Sr2HfMnO6 (P4/mmm, No. 123) (P4/mmm before relaxation) was studied in PBEsol (remark: not the ground state), where its net magnetic moment equals 0.30 μB per atom.

Within r2SCAN, MoVTe4 (P-6m2, No. 187) is found to have a net magnetic moment of 0.17 μB per atom.

Fe3CoNi3 (Cm, No. 8) was studied in PBEsol, where its net magnetic moment equals 1.57 μB per atom.

MnS (manganous sulfide) (I-4m2, No. 119) was studied in SCAN, where its net magnetic moment equals 0.00 μB per atom.

BaCaFeNbO6 (F-43m, No. 216) (in the SrCaFeNbO6 lattice) was studied in r2SCAN, where its net magnetic moment equals 0.19 μB per atom.

AlWCo6 (P4/mmm, No. 123) was studied in r2SCAN, where its net magnetic moment equals 0.60 μB per atom.

Within PBE, Hf2CrN3 (P-3m1) (remark: not the ground state) is found to have a net magnetic moment of 0.32 μB per atom.

Within LDA, Ba4MoWCr2O12 (I4/mmm) (on the lattice of Sr4MoWCr2O12) is found to have a net magnetic moment of 0.19 μB per atom.

Li3Mn2Zn3 (P4mm, No. 99) was studied in PBE, where its net magnetic moment equals 0.91 μB per atom.

Within PBEsol, MnAs (F-43m) is found to have a net magnetic moment of 1.65 μB per atom. Measurements on MnAs (NiAs type, P63/mmc) find a saturation moment per atom of 1.7 μB (0 K).

Within PBEsol, CoNiC2 (P4/mmm) (on the lattice of CoNiB2) is found to have a net magnetic moment of 0.22 μB per atom.

Sr2CoMnO5 (P4/mmm, No. 123) was studied in revPBE, where its net magnetic moment equals 0.67 μB per atom.

Within PBE+U, LiNiSiO4 (Imma, No. 74) is found to have a net magnetic moment of 0.14 μB per atom.

CoV2O6 (C2/m) was studied in LDA, where its net magnetic moment equals 0.33 μB per atom. In the lab, it shows a saturation moment per atom of 0.5 μB (powder, in a saturating field, 2 K, SQUID-VSM).

Within PBE+D3(BJ), ReSeTe (P-6m2) is found to have a net magnetic moment of 0.10 μB per atom.

Within r2SCAN, Nd2FeScO6 (P4/mmm, No. 123) (in the La2FeScO6 lattice) is found to have a net magnetic moment of 0.95 μB per atom.

Within PBE, L11 CoPt is found to have a net magnetic moment of 1.09 μB per atom. Experimentally, CoPt (tetragonal, P4/mmm) has a saturation moment per atom of 1.18 μB (low temperature).

Zr3VN4 (Pm-3m) was studied in PBEsol, where its net magnetic moment equals 0.00 μB per atom.

Within revPBE, CaCoO3 (Pm-3m, No. 221) (P = 12 GPa) is found to have a net magnetic moment of 0.48 μB per atom.

Within TPSS, VO2 (vanadium(IV) oxide) (P4_2/mnm, No. 136) (in the SnO2 lattice) is found to have a net magnetic moment of 0.33 μB per atom.

CsCrP2Te7 (C2, No. 5) (-1% strain applied along the [100] axis) was studied in PBE, where its net magnetic moment equals 0.27 μB per atom.

hexagonal manganese monoantimonide was studied in r2SCAN, where its net magnetic moment equals 1.87 μB per atom. Measurements on it find a saturation moment per atom of 1.75 μB (NiAs type, extrapolated to 0 K).

FePtPdNi (Pmmm, No. 47) was studied in PW91, where its net magnetic moment equals 1.17 μB per atom.

Within PBE, ramsdellite MnO2 (Pnma) (-1.5% biaxial strain in the (001) plane) is found to have a net magnetic moment of 0.00 μB per atom.